K3TaSb2O9 (P-3m1)
functional: DFT (PBE)
volume: 13.3 Å^3/atom

chromium diantimonide (CrSb2) (Pnn2), -2.4% uniaxial deformation along [010]
functional: DFT (PBEsol)
volume: 21.7 Å^3/atom
experimental value: unstrained CrSb2 (Pnnm): volume = 22.59 Å³/atom (diffraction)

BaCuAs (P6_3/mmc), under 1 GPa
functional: MACE-MPA-0 (machine-learned potential)
volume: 25.1 Å^3/atom

lanthanum iodide (LaI3) (P6_3/m)
functional: DFT (PBE)
volume: 41.3 Å^3/atom

Ga2NP (P-6m2)
functional: r²SCAN+D3(BJ)
volume: 19.9 Å^3/atom

W4Se7Te (P3m1), (0001) plane strained biaxially by -2.4%
functional: PET-MAD-S 1.6+D3(BJ) (machine-learned potential)
volume: 20.5 Å^3/atom

SrV2Al2O7 (P1)
functional: PBE+U
volume: 14.3 Å^3/atom

AlB2As3 (P-6m2), under 4 GPa
functional: PBE+D3(BJ)
volume: 16.3 Å^3/atom

scandium nitride (ScN) (Fm-3m), under 9 GPa
functional: PET-OMat-S (machine-learned potential)
volume: 11.0 Å^3/atom
experimental value: ScN (Fm-3m) at ambient pressure: volume = 10.94 Å³/atom (diffraction)

Bi2SbS3 (P-3m1)
functional: r2SCAN meta-GGA
volume: 24.3 Å^3/atom

ZrGeSi2O8 (C2)
functional: MACE-MPA-0+D3(BJ) (machine-learned potential)
volume: 15.3 Å^3/atom

HfTi3VN5 (Cm), (100) plane strained biaxially by -1%
functional: GFN1-xTB (tight binding)
volume: 8.7 Å^3/atom

CoNi2Si6 (P-3m1), (0001) plane strained biaxially by -0.75%
functional: GFN1-xTB (tight binding)
volume: 14.3 Å^3/atom

Sn2Sc2Se5 (Cm)
functional: DFT (PBE)
volume: 26.5 Å^3/atom

cobalt trifluoride (CoF3) (R-3c)
functional: DFT (PBEsol)
remark: doubtful
volume: 11.1 Å^3/atom
experimental value: volume = 12.09 Å³/atom (diffraction)

LiMgPtSn (F-43m)
functional: DFT (PBEsol)
volume: 16.5 Å^3/atom
experimental value: volume = 16.36 Å³/atom (diffraction)